DFT results

Task: estimate the vdW-DF3-opt2 result for FeBr2 (space group P-3m1).
Answer: energy of formation -0.4 eV per atom
In the lab, it shows a formation enthalpy of -245.7 kJ/mol (298.15 K, critical evaluation of calorimetric measurements).

Task: estimate the r2SCAN0 result for α-selenious anhydride.
Answer: lattice constant a 8.397 Å and lattice constant c 5.026 Å
Experiment gives it a = 8.35, c = 5.08 Å (selenolite, 299 K, X-ray diffraction).

Q: What does SCAN give for AuCu3-type YbIn$_{3}$?
A: The lattice constant a is 4.572 Å.
When it is measured, a = 4.611 Å (diffraction).

Q: What does r2SCAN0 give for zirconium tin carbide MAX phase?
A: The energy of formation is -0.9 eV per atom.

Task: estimate the AM05 result for LaB4 (space group P4/mbm).
Answer: energy of formation -0.6 eV per atom

Q: What does BLYP, Reuss's bound, as under hydrostatic pressure give for Tl (space group P63/mmc)?
A: The bulk modulus is 17 GPa.
Experimentally, it has a bulk modulus of 35.4 GPa.

Task: estimate the BLYP result for cubic elemental lithium (space group No. 229).
Answer: lattice constant a 3.422 Å
In experiments on Li (Im-3m), a = 3.491 Å (bcc, 0 K).

Task: estimate the r2SCAN0 result for corundum-type divanadium trioxide.
Answer: Debye temperature 707 K
As measured, it has a Debye temperature of 580 K.

Q: What does BLYP give for hexagonal Pr-Ni compound PrNi$_{5}$ (space group No. 191)?
A: The volume is 15 Å³ per atom.
Measurements on it find a volume of 14.17 Å³/atom (diffraction).

Task: estimate the B3LYP result for Li2MoO4 (space group R-3).
Answer: lattice constant a 14.445 Å and lattice constant c 9.622 Å
In the lab, Li2MoO4 (R-3) shows a = 14.338, c = 9.588 Å.

Task: estimate the DFT-r2SCAN result for B2 RhGa.
Answer: volume 14 Å³ per atom
In the lab, it shows a volume of 13.55 Å³/atom (diffraction).

Q: What does SCAN give for tetragonal lead manganese oxide Pb$_{2}$MnO$_{4}$ (space group No. 114)?
A: The spin moment of Mn is 2.37 μB.

Task: estimate the AM05 result for U3Si (space group I4/mcm).
Answer: energy of formation -0.3 eV per atom
Experiment gives it a formation enthalpy of -100 kJ/mol (fluorine bomb calorimetry).

Task: estimate the BLYP result for gallium(III) antimonide.
Answer: TO phonon at Γ 193 cm⁻¹
As measured, it has a zone-centre TO phonon of 225.4 cm⁻¹ (zincblende, 298 K, unstrained, Raman scattering).

Task: estimate the r2SCANh result for AuTeI (space group P21/c).
Answer: theoretical band gap 1.6 eV
As measured, it has an optical gap of 0.9 eV (approximate value, spectral reflectance).

Q: What does DFT-r2SCAN give for KAg2PS4 (space group I-42m)?
A: The energy of formation is -0.6 eV per atom.